DFT results

We ran DFT-HSE06 on Ni₅Pb in R32 (remark: doubtful) and found that its ΔE_f is 0.1 eV/atom. When Ni₂Si₂Sr in I4/mmm is calculated with PET-OMat-S (machine-learned potential), the elastic stiffness coefficient c44 is 64.39 GPa, the VRH Poisson's ratio is 0.250, the polycrystalline longitudinal elastic wave velocity v_l is 5.323 km/s, the polycrystalline shear wave velocity is 3.072 km/s and the Θ_D (elastic) is 397.9 K. We ran DFT-PBEsol on Ca₃SSe₂ in Immm and found that its ΔE_f is -2.1 eV/atom. We ran DFT-PBEsol on CsGaSe2 in C2 and found that its polycrystalline shear wave velocity is 1.073 km/s and its Θ_D (elastic) is 106.8 K. When AsKLi₂ in R3̄m is calculated with DFT-r2SCAN, the calculated direct band gap is 0.896 eV. When Co₂LaSi₂Zr in P3̄m1 (-3% (0001) biaxial strain) is calculated with DFT-r2SCAN, the atomic volume is 17 Å³/atom. When GeO₆Si₂ in Cc is calculated with r2SCAN+D3(BJ)-ATM (remark: doubtful: it includes the strain energy of another functional's geometry), the ΔE_f is -2.6 eV/atom. When C₃Ti₂W in Cm is calculated with DFT-r2SCAN (remark: doubtful), the λ is 0.517 and the electron MFP at 300 K is 2.584 nm. When pilsenite (Bi4Te3) in R-3m (at 1.5 GPa) is calculated with r2SCAN+D3(BJ), the lattice constant a is 4.409 angstrom, the unit-cell edge length c is 41.81 angstrom, the crystal density is 8.628 g cm⁻³, the average nearest-neighbor distance is 3.075 angstrom and the mean distance between the Bi site and its first-shell neighbors is 3.105 angstrom. In experiments on Bi4Te3 (pilsenite, R-3m) at ambient pressure, a = 4.446, c = 41.94 Å (X-ray diffraction) and the density is 8.45 g/cm³. When ClOYb in R3̄m (under 2 GPa) is calculated with rVV10, the lowest Γ-point phonon frequency excluding acoustic modes (imaginary reported as negative) is 73.91 cm⁻¹. When GeSc2Te4 in R3m is calculated with rVV10, the lowest Γ-point phonon frequency excluding acoustic modes (imaginary reported as negative) is 27.53 cm⁻¹. When AgC₂N₂Na in R3̄m is calculated with DFT-r2SCAN, the atomic volume is 17 Å³/atom. In the lab, AgC2N2Na (C2/c) shows a volume of 17.61 Å³/atom (diffraction). When CuGe₃Sr in I4mm is calculated with vdW-DF3-opt2, the calculated E_gap is 0.0 eV. We ran DFT-PBEsol on Cu2GaBS4 in I-42m and found that its ΔE_f is -0.5 eV/atom. When NbTi3Si2Ge2 in Pmmm is calculated with DFT-PBEsol, the calculated E_gap is 0.0 eV. We ran DFT-r2SCAN on BiTeF in P63mc (+1% biaxial strain in the (0001) plane) and found that its relative permittivity ε_r (electronic contribution, averaged over directions) is 8.162 and its isotropically averaged refractive index n(λ → ∞) is 2.857. We ran SevenNet-l3i5 (machine-learned potential) on GeO₆SiSn in P312 and found that its lowest Γ-point phonon frequency excluding acoustic modes (imaginary reported as negative) is 201.8 cm⁻¹. When Sn2SeTe in Pmmn (on the lattice of Pb2SeTe) is calculated with DFT-HSE06, the DOS near E_F (about ±0.2 eV) is 0.035 states/eV per atom. When AgHgLiS₄Si in I4̄ (cell parameters taken from AgLiHgSiSe₄) is calculated with DFT-HSE06, the average nearest-neighbor distance is 2.361 angstrom and the average nearest-neighbor distance at the 4-coordinate S site is 2.549 angstrom. When GeNi₂ in P6₃/mmc is calculated with vdW-DF3-opt1, the DOS near E_F (about ±0.2 eV) is 0.607 states/eV per atom. When WP2 in Cmc21 (-2% biaxial strain in the (001) plane) is calculated with r2SCAN+SOC, the atomic volume is 14 Å³/atom. Experiment gives unstrained WP2 (Cmc21) a volume of 14.64 Å³/atom (diffraction). We ran rSCAN on CaMgSSe in Amm2 and found that its calculated direct band gap is 3.249 eV. When AlBGaInP₄ in Pm is calculated with DFT-r2SCAN, the ΔE_f is -0.3 eV/atom. When AgGa₂PdTi₂ in P6̄m2 is calculated with DFT-r2SCAN, the ρλ along the c-axis is 4.483 10⁻¹⁶ Ω m².